Compound, Space group, Case, Functional, Remark, Result, expt.
InAlO3, R3c, "+1% biaxial strain in the (11-20) plane, other dimensions held", PBEsol, -, mean distance to the nearest neighbour 1.944 Å; shortest distance from O to its first shell of neighbours 1.897 Å; longest distance from O to its first shell of neighbours 2.291 Å, -
B2 cobalt aluminide, Pm3̄m, -, LDA, -, density of states within about 0.2 eV of the Fermi level 0.408 states/eV per atom; mean Fermi velocity 3.334 10⁵ m/s, -
KBBF (KBe2BO3F2), R32, "-2.25% biaxial strain in the (0001) plane, other dimensions held", LDA, -, hole mass (harmonic mean over directions) 1.981 m_e, -
vanadium tin selenide VSnSe₄, -, 2D form, vdW-DF-cx, doubtful, spin polarisation near the Fermi level 58.88 %; largest spin moment on one atom 1.033 μB, -
tin, Imma, -, PBEsol+D3(BJ), -, density of states within about 0.4 eV of the Fermi level 0.480 states/eV per atom, -
tungsten diselenide, -, 2D form, rSCAN, -, electron affinity 3.72 eV, -
TaCo2, Fd-3m, -, PBEsol, -, density 13.57 g/cm³; mean distance to the nearest neighbour 2.482 Å; lattice constant a 6.638 Å; mean distance from the Co site to its 6 nearest neighbours 2.347 Å, "a = 6.72 Å (MgCu2 type (C15)); TaCo2 (α, MgZn2 type, P63/mmc): density = 12.73 g/cm³ (X-ray density, X-ray diffraction)"
ordered GeS₀.₅Se₀.₅, Pmn2₁, -, PBE0@PBE, -, computed band gap 2.01 eV, "GeS0.5Se0.5 (alloy, Pnma): band gap = 1.28 eV (optical absorption)"